Q: What does HSE06 hybrid DFT give for baddeleyite-type titanium(IV) oxide (remark: without LO-TO splitting)?
A: The maximum zone-center phonon frequency (no LO-TO splitting) is 813 cm^-1.
In the lab, TiO2 (rutile, P42/mnm) shows a highest zone-centre phonon of 826 cm⁻¹ (Raman).

Task: estimate the r2SCAN meta-GGA result for Pt2Mo-type MoNi2 (-4.5% biaxial strain parallel to (001), zero out-of-plane strain) (remark: without LO-TO splitting).
Answer: maximum zone-center phonon frequency (no LO-TO splitting) 319 cm^-1

Task: estimate the DFT (PBEsol) result for Pb5C2Ge3 (Cm) (remark: without LO-TO splitting).
Answer: maximum zone-center phonon frequency (no LO-TO splitting) 470 cm^-1

Q: What does PET-OMAD-S (machine-learned potential) give for Cd4SSe2Te (C2/m) (remark: without LO-TO splitting)?
A: The maximum zone-center phonon frequency (no LO-TO splitting) is 193 cm^-1.

Task: estimate the PET-OMAD-S (machine-learned potential) result for Al2PSb (Cm) (remark: without LO-TO splitting).
Answer: maximum zone-center phonon frequency (no LO-TO splitting) 415 cm^-1

Task: estimate the HSE06 hybrid DFT result for Rb3Cd2Cl7 (I4/mmm) (remark: without LO-TO splitting).
Answer: maximum zone-center phonon frequency (no LO-TO splitting) 232 cm^-1

Task: estimate the DFT (PBEsol) result for Pb2SeTe (P4/nmm) (+1.6% equibiaxial strain in (001)) (remark: without LO-TO splitting).
Answer: maximum zone-center phonon frequency (no LO-TO splitting) 124 cm^-1

Task: estimate the PET-OMat-S+D3(BJ) (machine-learned potential) result for KAg2PS4 (I-42m) (remark: without LO-TO splitting).
Answer: maximum zone-center phonon frequency (no LO-TO splitting) 520 cm^-1

Q: What does HSE06+D3(BJ) give for YBiO2I2 (P4mm) (+3% equibiaxial strain in (001)) (remark: without LO-TO splitting)?
A: The maximum zone-center phonon frequency (no LO-TO splitting) is 462 cm^-1.

Q: What does DFT (PBEsol) give for LaSc3 (P-6m2) (remark: without LO-TO splitting)?
A: The maximum zone-center phonon frequency (no LO-TO splitting) is 213 cm^-1.

Task: estimate the r2SCAN meta-GGA result for La2GaNiO6 (R-3) (remark: without LO-TO splitting).
Answer: maximum zone-center phonon frequency (no LO-TO splitting) 686 cm^-1

Task: estimate the PET-OMat-S (machine-learned potential) result for Ag4Sn2S2Te3Se (P1) (remark: without LO-TO splitting).
Answer: maximum zone-center phonon frequency (no LO-TO splitting) 266 cm^-1